Simulation summary

compound	symmetry	case	theory	remark	result	expt.
SnGeSi4	P-1	-	PBE	-	hole mass (harmonic mean over directions) 0.165 m_e	-
HfSSe	C2/m	-	r2SCAN+D3(BJ)	-	hole mass (harmonic mean over directions) 0.282 m_e	-
LiBiO<sub>3</sub>	R-3	-	LDA	doubtful	hole mass (harmonic mean over directions) 2.522 m_e	-
Ag8S3O	F-43m	-	r2SCAN+D3(BJ)-ATM	-	hole mass (harmonic mean over directions) 0.591 m_e; highest zone-centre vibration of the computed cell 440.8 cm⁻¹	-
Sc<sub>4</sub>In<sub>2</sub>AlGa<sub>3</sub>N<sub>10</sub>	Cm	-	PBEsol	-	hole mass (harmonic mean over directions) 0.679 m_e; energy of mixing from Sc2InAl2N5 and Sc2InGa2N5 in the R-3m structure 2.096 meV/atom	-
TiGe2O6	C2	-	PBEsol	doubtful	hole mass (harmonic mean over directions) 3.848 m_e	-
HfZrTi<sub>2</sub>S<sub>8</sub>	P1	-	PBE	-	hole mass (harmonic mean over directions) 0.399 m_e; energy of mixing from HfTiS4 and ZrTiS4 in the Pc structure 0.024 meV/atom	-
Li<sub>6</sub>AsPO<sub>8</sub>	Pm	-	PBEsol	doubtful	hole mass (harmonic mean over directions) 3.462 m_e	-
zhangpeishanite (BaFCl)	-	-	PBE	-	hole mass (harmonic mean over directions) 1.767 m_e; highest zone-centre vibration of the computed cell 275.7 cm⁻¹	-
SnSiO<sub>4</sub>	C222<sub>1</sub>	-	PBEsol	doubtful	hole mass (harmonic mean over directions) 3.811 m_e	-
K<sub>2</sub>Pb<sub>2</sub>Si<sub>2</sub>O<sub>7</sub>	P-3	-	r2SCAN	doubtful	hole mass (harmonic mean over directions) 2.598 m_e	-
Hf<sub>3</sub>TiS<sub>8</sub>	P2/m	-	LDA	-	hole mass (harmonic mean over directions) 0.655 m_e	-
Sb<sub>2</sub>S<sub>3</sub>	R-3m	free-standing 2D crystal, layer count 2	PBE+D3(BJ)	-	hole mass (harmonic mean over directions) 0.808 m_e	-
Sc3InN4	C2/m	-	PBEsol	-	hole mass (harmonic mean over directions) 0.420 m_e	-
Ag<sub>4</sub>AlGa<sub>3</sub>O<sub>8</sub>	R-3m	-	LAK	-	hole mass (harmonic mean over directions) 0.745 m_e	-
3R-MoS2	R3m	sheet, 4 layers	vdW-DF2	-	hole mass (harmonic mean over directions) 0.846 m_e	-
Ge<sub>2</sub>SSe	Pmc2<sub>1</sub>	free-standing 2D crystal, layer count 4	rev-vdW-DF2	-	hole mass (harmonic mean over directions) 0.411 m_e	-
WS<sub>2</sub>	P6<sub>3</sub>/mmc	-	PBE	-	hole mass (harmonic mean over directions) 0.628 m_e	WS2 (single-layer 2H, P63/mmc): hole mass = 0.45 m_e (monolayer, doped, 85 K, ARPES)
Sc2InAl2N5	C2/m	-	PBEsol	-	hole mass (harmonic mean over directions) 0.597 m_e; shear modulus (Hill average) 140.0 GPa; Young's modulus (Hill average) 343.5 GPa; Poisson's ratio (Hill average) 0.227; longitudinal speed of sound in a polycrystal 8.681 km/s	-
Na<sub>2</sub>BaMgN<sub>2</sub>O<sub>8</sub>	P-3	-	r2SCAN+rVV10	doubtful	hole mass (harmonic mean over directions) 2.379 m_e	-
ScGaAl<sub>2</sub>N<sub>4</sub>	P4mm	-	PBE	-	hole mass (harmonic mean over directions) 0.316 m_e	-
MgCl<sub>2</sub>	Pmma	free-standing 2D crystal, 1L	LDA	-	hole mass (harmonic mean over directions) 1.083 m_e	-
ordered BiSbSe0.5S0.5Te2	Cm, monoclinic	2D sheet, 2 monolayers	optB88-vdW	-	hole mass (harmonic mean over directions) 0.420 m_e	-
LaYGeI2	R3m	-	PBE+D3(BJ)	doubtful: the gap is so narrow that the bands may be inverted	hole mass (harmonic mean over directions) 0.599 m_e	-
GeSiO<sub>4</sub>	P2<sub>1</sub>	-	LDA	doubtful	hole mass (harmonic mean over directions) 2.734 m_e	-
Ga10AlInP10As2	P1	-	PBEsol	-	hole mass (harmonic mean over directions) 0.208 m_e; shear modulus (Hill average) 46.89 GPa; Young's modulus (Hill average) 116.1 GPa; highest zone-centre vibration of the computed cell 458.6 cm⁻¹; energy of mixing from Ga5AlP5As and Ga5InP5As in the Cm structure -0.421 meV/atom	-
ScSbSe2Te	R3m	-	LDA	-	hole mass (harmonic mean over directions) 0.434 m_e	-
Cd<sub>2</sub>TiSnO<sub>6</sub>	R3	-	PBE	-	hole mass (harmonic mean over directions) 1.275 m_e	-
Sb<sub>2</sub>OTe<sub>2</sub>	C2/m	free-standing 2D crystal, layer count 2	PBE+D3(BJ)	-	hole mass (harmonic mean over directions) 0.444 m_e	-
PbSi<sub>3</sub>GeC<sub>5</sub>	R3m	-	GFN1-xTB (tight binding)	-	hole mass (harmonic mean over directions) 1.442 m_e; energy of mixing from PbSi4C5 and PbGe4C5 in the R3m structure -35.98 meV/atom	-
Sn<sub>2</sub>SiGeO<sub>8</sub>	Pmmm	-	PBEsol	-	hole mass (harmonic mean over directions) 1.684 m_e; shear modulus (Hill average) 105.3 GPa; Young's modulus (Hill average) 271.7 GPa; highest zone-centre vibration of the computed cell 859.6 cm⁻¹; Poisson's ratio (Hill average) 0.290; longitudinal speed of sound in a polycrystal 7.623 km/s	-
In<sub>8</sub>SeS<sub>5</sub>	P2/m	-	r2SCAN+D4	-	hole mass (harmonic mean over directions) 0.306 m_e	-